DFT results

Calculations on Hg2AgAu (Fm-3m, no. 225) with PBE yield a crystallographic density Dx of 14.38 g/cc, a mean NN distance of 2.981 Å, a unit cell dimension a of 6.884 Å and a mean distance d_avg of the 8 nearest atoms from the Hg site of 2.981 Å.
Calculations on PdIrSi2 (Pmm2, no. 25) with PBE yield a crystallographic density Dx of 10.46 g/cc, a mean NN distance of 2.463 Å, a unit cell dimension a of 3.000 Å, a unit cell dimension b of 3.659 Å, a unit-cell parameter c of 15.40 Å and a mean distance d_avg of the 12 nearest atoms from the Pd site of 2.755 Å.
When ScGa3 (Pm-3m) is measured, a = 4.095 Å (diffraction). Calculations on L12 ScGa3 (Pm-3m) with PBE yield a crystallographic density Dx of 6.009 g/cc, a mean NN distance of 2.917 Å, a unit cell dimension a of 4.126 Å and a mean distance d_avg of the 12 nearest atoms from the Sc site of 2.917 Å.
With PBEsol, we obtain for Hg3SeTe2 (P-3m1, no. 164) a crystallographic density Dx of 10.08 g/cc, a mean NN distance of 2.927 Å, a unit cell dimension a of 4.171 Å, a unit-cell parameter c of 10.23 Å and a mean distance d_avg of the 6 nearest atoms from the Hg site of 2.952 Å.
With r2SCAN+rVV10, we obtain for TeCrO6 (Amm2) a crystallographic density Dx of 4.446 g/cc, a mean NN distance of 1.754 Å, a unit cell dimension a of 7.097 Å, a unit cell dimension b of 5.372 Å, a unit-cell parameter c of 5.400 Å and a mean distance d_avg of the 6 nearest atoms from the Te site of 1.896 Å.
With PBE, we obtain for AlNbN2 (P3m1, no. 156) a crystallographic density Dx of 5.064 g/cc, a mean NN distance of 1.954 Å, a unit cell dimension a of 3.162 Å, a unit-cell parameter c of 5.600 Å and a mean distance d_avg of the 4 nearest atoms from the Al site of 1.913 Å.
With rev-vdW-DF2, we obtain for Zn5Sn3Se7Te (Pm, no. 6) a crystallographic density Dx of 5.119 g/cc, a mean NN distance of 2.508 Å, a unit cell dimension a of 9.148 Å, a unit cell dimension b of 4.023 Å, a unit-cell parameter c of 12.06 Å and a conventional unit-cell parameter β of 95.11 °.
With PBE, we obtain for AlBAs2 (P3m1, no. 156) a crystallographic density Dx of 4.178 g/cc, a mean NN distance of 2.203 Å, a unit cell dimension a of 3.701 Å, a unit-cell parameter c of 6.286 Å and an average first-shell bond length around the As site of 2.261 Å.
With PBEsol, we obtain for GaScSb2 (C2221, no. 20) a crystallographic density Dx of 6.528 g/cc, a mean NN distance of 2.814 Å, a unit cell dimension a of 4.161 Å, a unit cell dimension b of 20.73 Å, a unit-cell parameter c of 4.226 Å and a mean distance d_avg of the 10 nearest atoms from the Sc site of 3.104 Å.
Experimentally, LiGaSe2 (Pna21) has a density of 4.24 g/cm³ (single crystal, calculated from X-ray cell). Calculations on lithium gallium selenide (LiGaSe2) (Ama2, no. 40) with PBE yield a crystallographic density Dx of 4.036 g/cc, a mean NN distance of 2.421 Å, a unit cell dimension a of 8.215 Å, a unit cell dimension b of 8.329 Å and a unit-cell parameter c of 11.28 Å.
Calculations on WSi (Cmmm, no. 65) with PBEsol yield a crystallographic density Dx of 12.35 g/cc, a mean NN distance of 2.537 Å, a unit cell dimension a of 3.226 Å, a unit cell dimension b of 4.510 Å, a unit-cell parameter c of 3.917 Å and a mean distance d_avg of the 12 nearest atoms from the W site of 2.765 Å.
Calculations on CoCdO2 (P4/mmm, no. 123) with PBE (remark: not the ground state) yield a crystallographic density Dx of 7.093 g/cc, a mean NN distance of 2.253 Å, a unit cell dimension a of 3.187 Å, a unit-cell parameter c of 4.688 Å and a mean distance d_avg of the 6 nearest atoms from the Co site of 2.283 Å.